Calculated properties

lithium metagallate in I-42d
functional: OFR2
ΔEf: -2.1 eV per atom

Zn3MgSTe3 in Amm2
functional: optPBE-vdW
remark: without LO-TO splitting
highest optical phonon frequency at Γ: 298 cm^-1

dicesium pentafluoroaluminate in P4/mmm
functional: PBEsol+D3(BJ)
ΔEf: -3.3 eV per atom

Ga5PAsSb3 in R3m, -1.6% biaxial strain in the (10-10) plane
functional: PET-OMAD-S (machine-learned potential)
lowest zone-centre optic mode frequency (negative when imaginary): 32.03 cm^-1

Co2Yb in I41/amd
functional: DFT-r2SCAN
volume: 15 Å^3/atom
measured: Co2Yb (Fd-3m): volume 15.04 Å³/atom (diffraction)

GaCo2LiSe4 in I-42m
functional: ωB97X
computed bandgap energy: 7.8 eV

K2SnBrI3 in Immm
functional: GW (G₀W₀@HSE06)
computed lowest direct band-gap energy E_dir: 1.994 eV

In4GaAs3Sb2 in Cm
functional: SevenNet-l3i5+D3(BJ) (machine-learned potential)
Voigt–Reuss–Hill shear modulus: 17.75 GPa
Hill Young's modulus EH: 47.55 GPa
Hill-averaged Poisson ratio: 0.339
Vickers hardness (empirical model): 2.681 GPa
polycrystalline longitudinal sound velocity: 3.620 km s⁻¹
vt (polycrystal): 1.786 km s⁻¹

GaZnPO in Pca21
functional: DFT-PBEsol
hole effective mass mh* harmonically averaged over directions: 1.257 m_e
Voigt–Reuss–Hill shear modulus: 44.12 GPa
Hill Young's modulus EH: 115.3 GPa
Hill-averaged Poisson ratio: 0.307
polycrystalline longitudinal sound velocity: 5.696 km s⁻¹

Mg3CuNi2 in P-3m1
functional: EAM (force field)
volume: 17 Å^3/atom

SnGe in C2/m, at 4 GPa
functional: PET-OMat-S (machine-learned potential)
lowest zone-centre optic mode frequency (negative when imaginary): 32.91 cm^-1

CsRbH4N2 in Pm, -1.5% biaxial strain in the (001) plane
functional: DD-r2SCANH
computed bandgap energy: 5.2 eV

CrMo2Os6Si3 in Immm, on the lattice of CrMo2Fe6Si3
functional: DFT-PBEsol
net magnetization: 0.1 μB/atom

ruthenium tetraphosphide in C2221
functional: DFT-PBEsol
remark: without LO-TO splitting
highest optical phonon frequency at Γ: 523 cm^-1

diindium trioxide in R-3
functional: DFT-r2SCAN
lowest zone-centre optic mode frequency (negative when imaginary): 112.0 cm^-1
orientationally averaged electronic relative permittivity εr,∞: 4.251
directionally averaged long-wavelength refractive index: 2.062
measured: In2O3 (Ia-3): electronic permittivity 4.08 (single crystal), refractive index 1.95 (at 1250 nm)

Nb3ZrC2N2 in P3m1
functional: DFT-PBEsol
bulk modulus K: 282 GPa

β-niobium hemicarbide in P-31m
functional: DFT-r2SCAN
volume: 14 Å^3/atom

AlGa2ZnBa in I-4m2
functional: DFT-PBEsol
DOS within ~0.2 eV of EF: 0.331 states/eV per atom

AlRbSi in P-6m2, on the lattice of CsAlSi
functional: DFT-HSE06
computed lowest direct band-gap energy E_dir: 0.791 eV

GeSn4S5 in R-3m
functional: DFT-r2SCAN
ΔEf: -0.4 eV per atom

GaZn3ScSe6 in R3m
functional: BEEF-vdW
volume: 25 Å^3/atom

Ga2In2YN5 in Imm2
functional: DFT-PBEsol
volume: 14 Å^3/atom

CdIn2F4 in I4/mmm
functional: r2SCAN+rVV10
computed lowest direct band-gap energy E_dir: 1.402 eV

AuSrBaAs in F-43m
functional: DFT (LDA)
electron effective mass: 0.10 m_e